DFT results

compound & symmetry & case & expt. & theory & remark & highest Γ-point phonon frequency [cm⁻¹] \\
\hline
Li$_2$PdSb & F$\bar{4}$3m, #216 & - & - & PET-OMAD-S (machine-learned potential) & without LO-TO splitting & 364 \\
CdMn$_3$N & Pm$\bar{3}$m, #221 & - & - & HSE & not the ground state; without LO-TO splitting & 484 \\
full-Heusler AlCo$_2$Fe & - & (001) in-plane biaxial strain of -2% & - & SevenNet-0 (machine-learned potential) & without LO-TO splitting & 323 \\
Au$_2$CaGa$_2$Sr & P$\bar{3}$m1, #164 & - & - & SevenNet-0 (machine-learned potential) & without LO-TO splitting & 174 \\
CaLaS$_2$ & P4/mmm, #123 & - & - & r²SCAN & without LO-TO splitting & 270 \\
InNi & P6/mmm, #191 & same cell size and shape as CuIn & - & GGA-PBEsol & without LO-TO splitting & 220 \\
TaCo2In & Fm-3m & on the lattice of TaRu2In & - & HSE & without LO-TO splitting & 189 \\
GeOs$_2$Ti & Fm$\bar{3}$m, #225 & - & - & DFT-LDA & without LO-TO splitting & 255 \\
InLaSe$_2$ & Pmn2$_1$, #31 & - & - & HISS & without LO-TO splitting & 211 \\
Al$_2$Ca$_2$Se$_5$ & P$\bar{3}$m1, #164 & (0001) in-plane biaxial strain of +1% & - & rVV10 & without LO-TO splitting & 440 \\
CsY2TlS4 & P-6m2 & - & - & HSE & without LO-TO splitting & 311 \\
1T-NbTe$_2$ & P$\bar{3}$m1, #164 & pressure: 1 GPa & NbTe2 (monoclinic distorted 1T, C2/m) at ambient pressure: highest zone-centre phonon 254.1 cm⁻¹ (Raman spectroscopy) & HSE06+D3(BJ) & without LO-TO splitting & 286 \\
BaHgAsH & P4/nmm & - & - & DFT-LDA & without LO-TO splitting & 847 \\
C$_2$GeSi$_9$ & Pmm2, #25 & - & - & r²SCAN & without LO-TO splitting & 630 \\
O$_4$WYb & Cmmm, #65 & - & - & GGA-PBEsol & doubtful; without LO-TO splitting & 776 \\
full-Heusler LuPd$_2$Sn & - & - & - & optPBE-vdW & without LO-TO splitting & 127 \\
Hf$_2$IrTi$_3$ & R$\bar{3}$m, #166 & - & - & HISS & without LO-TO splitting & 379 \\
C$_4$SiTa$_2$W & P3m1, #156 & (0001) in-plane biaxial strain of -1.6% & - & HSE & without LO-TO splitting & 767 \\
ilmenite O$_3$SnZn & - & uniaxial [0001] strain of +3.6% & - & WC & without LO-TO splitting & 589 \\
CdHgMgS$_3$ & P$\bar{4}$m2, #115 & - & - & r²SCAN & without LO-TO splitting & 377 \\
CuS$_2$Sn & Pmna, #53 & - & - & GGA-PBEsol & without LO-TO splitting & 294 \\
HSeTl & P$\bar{1}$, #2 & - & - & r2SCAN+D3(BJ) & without LO-TO splitting & 4345 \\
BiLaRb$_2$S$_4$ & P2/m, #10 & pressure: 4 GPa & - & HSE & without LO-TO splitting & 278 \\
In$_2$SSnTe$_2$ & P3m1, #156 & - & - & GGA-PBEsol & without LO-TO splitting & 161 \\